As4S3 (Pnma): theory against experiment

Volume. In the lab it is 26.08 Å³/atom (diffraction) and 26.28 Å³/atom (diffraction). Calculations give 24.31 Å³/atom with HSE06+D3.

Density. Experiment gives 3.58 g/cm³ (dimorphite, measured density), 3.57 g/cm³ (α-dimorphite, X-ray density, X-ray diffraction), 3.51 g/cm³ (dimorphite I) and 3.55 g/cm³ (α-dimorphite, directly measured density). Calculations give 3.86 g/cm³ with HSE06+D3.